First-principles data

Calculations on ordered In0.5Al0.5N (P3m1, no. 156) ((11-20) biaxial strain, ε = +2%) with DFT (PBEsol) (remark: without LO-TO splitting) yield a maximum zone-center phonon frequency (no LO-TO splitting) of 673 cm-1.
With MACE-MPA-0 (machine-learned potential), we obtain for SiO2 (C2221) (-3% biaxial strain in the (100) plane) a V/N of 14.7 Å³/atom. Measurements on unstrained SiO2 (C2221) find a volume of 15.08 Å³/atom (diffraction).
Calculations on 1T-NbSe2 with optB88-vdW yield a lowest q = 0 optical phonon frequency ν_opt (minus sign if imaginary) of 141.3 cm-1.
Calculations on hcp W with DFT (PBE) yield an electronic density of states near the Fermi level (within about 0.2 eV) of 1.005 states/eV per atom.
With HSE06@PBE, we obtain for a sheet of InGaS2 (remark: doubtful) an electron affinity (EA) of 4.27 eV.
With AM05, we obtain for Ni3O4 spinel an electronic density of states near the Fermi level (within about 0.4 eV) of 0.641 states/eV per atom.
With DFT (PBEsol), we obtain for cubic RbMnF3 a formation energy per atom of -2.55 eV/atom.
With HSE06@PBE, we obtain for 4H-SiC a theoretical VBM–CBM gap of 3.17 eV. When SiC (P63mc) is measured, the band gap is 3.26 eV (4H polytype).
With DFT (PBEsol), we obtain for Hg3S2Te (I-4m2, no. 119) a V/N of 28.4 Å³/atom.
With DFT (PBE), we obtain for ScGaO3 (P6_3/mmc, no. 194) a V/N of 11.4 Å³/atom.
With DFT (PBE), we obtain for BAl2As2Sb (Cm) a V/N of 21.9 Å³/atom.
With DFT (PBEsol), we obtain for RhCuAl2 (P4/mmm, no. 123) a V/N of 13.1 Å³/atom.
With r2SCAN meta-GGA, we obtain for bixbyite La2O3 ((111) plane strained biaxially by +2.4%, remaining dimensions unchanged) an E(ε) − E(0) of 16.84 meV/atom and an average in-plane stress (σ_xx + σ_yy)/2 (tensile > 0) of 5.745 GPa.
Calculations on Ga3Al4P7 (R3m) (R3m order with 29% unlike pairs) with DFT-LDA yield a theoretical VBM–CBM gap of 1.37 eV.
Calculations on ordered W0.25Mo0.75 (P2/m, no. 10) (uniaxially strained by -2.4% along [001]) with SevenNet-l3i5 (machine-learned potential) yield an E(ε) − E(0) of 4.681 meV/atom and a σ_uniaxial (tensile > 0) of -3.868 GPa.
Calculations on rock-salt TiN (Fm-3m, no. 225) with RPBE yield an electronic density of states near the Fermi level (within about 0.2 eV) of 0.436 states/eV per atom and a Fermi velocity averaged over the Fermi surface of 6.876 10⁵ m/s.
With PET-MAD-S 1.6 (machine-learned potential), we obtain for Cd2SeTe (P-4m2) (+2% biaxial strain in the (001) plane) a lowest q = 0 optical phonon frequency ν_opt (minus sign if imaginary) of 39.85 cm-1.
With HSE06@PBE, we obtain for ordered Ta1.5Nb0.5O5 (Pm, no. 6) ((100) biaxial strain, ε = +4.5%) a theoretical VBM–CBM gap of 3.48 eV.
With SevenNet-l3i5 (machine-learned potential), we obtain for Zr3NbN4 (Pm-3m, no. 221) a shear modulus (VRH average) of 113.8 GPa, a Young's modulus E in the Hill approximation of 296.7 GPa, a single-crystal elastic constant C11 of 482.8 GPa, a single-crystal elastic constant C12 of 136.8 GPa, a single-crystal elastic constant C44 of 85.43 GPa and a polycrystalline Poisson's ratio ν (Hill average) of 0.304.
Calculations on wurtzite InAs with GFN1-xTB (tight binding) yield a single-crystal elastic constant C44 of 11.42 GPa.
Calculations on RuWCN (P63mc) with MACE-MPA-0 (machine-learned potential) yield a V/N of 10.1 Å³/atom.
Calculations on ordered AlP0.5As0.5 (R3m, no. 160) ((0001) biaxial strain, ε = +0.5%) with DFT (PBEsol) yield a unit-cell edge length a of 3.963 Å, a lattice parameter c of 19.26 Å, a D_calc of 3.041 g/cm^3, a mean NN distance of 2.397 Å, a shortest Al–X distance (X in the first shell) of 2.372 Å and a largest Al–ligand distance in the first coordination shell of 2.457 Å.
With DFT (PBE), we obtain for ordered Cs0.5Li0.5I (P-3m1, no. 164) a V/N of 41.2 Å³/atom.
Calculations on Li2HfWO6 (R3, no. 146) (uniaxially strained by +3.6% along [0001]) with GLLB-SC (remark: doubtful) yield an average electron effective mass of 1.88 m0.
Calculations on Li2VNbO6 (R3) with PET-OMAD-S (machine-learned potential) (remark: without LO-TO splitting) yield a maximum zone-center phonon frequency (no LO-TO splitting) of 877 cm-1.
Calculations on CrMoN2 (P-3m1, no. 164) with SevenNet-l3i5 (machine-learned potential) yield a formation energy per atom of -0.44 eV/atom.
With GLLB-SC, we obtain for K2AuAs (Cmcm, no. 63) an average electron effective mass of 0.37 m0.
Calculations on ordered W0.25Mo0.75O3 (Pm, no. 6) (shear strain of +0.75% between the [100] and [001] directions) with rev-vdW-DF2 yield an E(ε) − E(0) of 0.090 meV/atom and a shear component of the stress tensor of 0.286 GPa.
Calculations on Nb2TiRe (P2/m, no. 10) ((001) biaxial strain, ε = +1.2%) with DFT (PBE) yield an electronic density of states near the Fermi level (within about 0.2 eV) of 1.007 states/eV per atom, an E(ε) − E(0) of 4.034 meV/atom and an average in-plane stress (σ_xx + σ_yy)/2 (tensile > 0) of 3.344 GPa.
Calculations on Cu3BiS3 (P212121) with DFT (PBE) yield a largest S–ligand distance in the first coordination shell of 2.621 Å.
Calculations on Pb2ZnBr6 (I4/mmm, no. 139) with DFT-LDA yield a theoretical smallest valence-to-conduction band gap at the same k-point of 1.897 eV.
Calculations on GeBiInTe4 (I-4m2, no. 119) with DFT (PBEsol) yield a unit-cell edge length a of 6.049 Å, a lattice parameter c of 11.74 Å, a D_calc of 7.008 g/cm^3 and a mean NN distance of 2.966 Å.